{"formula": "SiC", "sg": "P-6m2", "xc": "r2SCAN+rVV10", "remark": "without LO-TO splitting", "highest zone-center phonon [cm⁻¹]": 1025, "observed": "SiC (3-layer polytype, F-43m): highest zone-centre phonon = 795 cm⁻¹ (Raman)"}
{"formula": "CuAlO2", "sg": "Pna21", "case": "+3% biaxial strain in the (010) plane, other dimensions held", "xc": "PBEsol", "remark": "doubtful", "hole mass (harmonic mean over directions) [m_e]": 5.601, "observed": "unstrained CuAlO2 (delafossite 3R, R-3m): hole mass = 0.6 m_e (single crystal, in the basal plane, 300 K, ARPES)"}
{"formula": "Al2SiGeO7", "sg": "Cm", "xc": "r2SCAN", "mean distance from the Al site to its 6 nearest neighbours [Å]": 2.048}
{"formula": "LiCrSi2O6", "sg": "C2/c", "case": "no spin", "xc": "r2SCAN", "lattice constant a [Å]": 9.713, "lattice constant b [Å]": 8.402, "lattice constant c [Å]": 5.112, "density [g/cm³]": 3.564, "mean distance to the nearest neighbour [Å]": 1.687}